First-principles data

When ZnSb2O6 (C2/m) (on the lattice of ZnV2O6) is calculated with r2SCAN, the m$_{e}$* is 0.26 m₀.

When cubic Nb$_{6}$GaPt (#200) is calculated with SevenNet-0 (machine-learned potential), the lowest zone-center optical phonon frequency (negative if imaginary) is 98.34 cm⁻¹.

When tetragonal ScPb$_{2}$TaO$_{6}$ (#123) is calculated with vdW-DF-cx, the calculated electronic band gap is 2.02 eV.

Experimentally, C5H10N2NiO8 (P-1) at ambient pressure has a volume of 9.37 Å³/atom (200 K, diffraction). We ran LDA on triclinic C$_{5}$H$_{10}$N$_{2}$NiO$_{8}$ (#2) (at 2 GPa) and found that its atomic volume is 8.1 A^3/atom.

When orthorhombic Ti$_{3}$Mo$_{5}$ (#44) is calculated with PET-OMAD-S (machine-learned potential), the lowest zone-center optical phonon frequency (negative if imaginary) is 97.17 cm⁻¹.

When rhombohedral Pb$_{4}$SnSe$_{5}$ (#166) is calculated with HSE06, the calculated electronic band gap is 0.56 eV.

We ran r2SCAN on orthorhombic HfZrNi$_{8}$As$_{4}$ (#65) ((100)-plane biaxial strain: +1%) and found that its mean density of states in a window of roughly ±0.4 eV centred on E$_{F}$ is 0.699 states/eV per atom, its strain energy is 2.201 meV/atom and its avg. in-plane stress (+ = tension) is 2.892 GPa.

When monoclinic ZrNbCu$_{2}$Sn$_{4}$ (#8) (at 8 GPa) is calculated with PET-OMAD-S (machine-learned potential), the atomic volume is 17.6 A^3/atom.